{"compound": "AlHf2N MAX phase", "method": "r2SCAN+rVV10", "modulus of rigidity (G) [GPa]": 122, "E-modulus [GPa]": 295}
{"compound": "hexagonal C4HfTi2W", "space_group": "P63/mmc, hexagonal", "system": "(20-23) surface", "method": "r²SCAN", "surface energy σ [J/m2]": 3.05}
{"compound": "triclinic Co4Cr5O19", "space_group": "P-1, triclinic", "method": "r2SCAN+U+rVV10", "E_f [eV atom⁻¹]": -1.42}
{"compound": "monoclinic FKO3Te", "space_group": "P21/c, monoclinic", "method": "r2SCAN+rVV10", "ρ [g/cm^3]": 3.80, "energy above the convex hull of competing phases [meV atom⁻¹]": -4, "cohesive energy per atom [eV atom⁻¹]": 3.83}
{"compound": "rhombohedral Li2MoO4 (lithium orthomolybdate)", "space_group": "R-3, rhombohedral", "method": "r²SCAN", "magnetic moment per atom [μB/atom]": 0.00}
{"compound": "monoclinic Mg11O48PtW12", "space_group": "C2, monoclinic", "method": "r2SCANh", "calculated energy gap [eV]": 1.72}
{"compound": "tetragonal MgN2Zr", "space_group": "I41/amd, tetragonal", "method": "r²SCAN", "ρ [g/cm^3]": 5.21, "energy above the convex hull of competing phases [meV atom⁻¹]": -112, "cohesive energy per atom [eV atom⁻¹]": 5.85}
{"compound": "C15 Fe2Zr", "method": "r²SCAN", "maximum atomic magnetic moment μ_max [Bohr magnetons]": 2.51, "spontaneous magnetization [T]": 0.93, "modulus of the electron spin polarization P(EF) [%]": 11, "E(lowest non-FM order) − E(FM) [meV per magnetic atom]": 151, "experiment": "ordered moment = 1.56 μB (MgCu2 type, for Fe), saturation moment per atom = 1.153 μB (single crystal, 4.2 K, saturation magnetization)"}
{"compound": "rhombohedral B2BeO4", "space_group": "R-3, rhombohedral", "method": "r²SCAN", "calculated energy gap [eV]": 8.28}
{"compound": "orthorhombic B3NP2", "space_group": "Cmc21, orthorhombic", "method": "HSE06+D3", "calculated min. direct gap [eV]": 2.57, "ρ [g/cm^3]": 3.25, "energy above the convex hull of competing phases [meV atom⁻¹]": 309}
{"compound": "WC-type molybdenum monocarbide", "method": "phonons alone in r2SCAN, at 300 K", "electronic mean free path ℓ at T = 300 K calculated with r²SCAN [nm]": 22.5}
{"compound": "cubic O16V13", "space_group": "I-43m, cubic", "method": "r²SCAN", "atomic volume [Å³ per atom]": 10.2}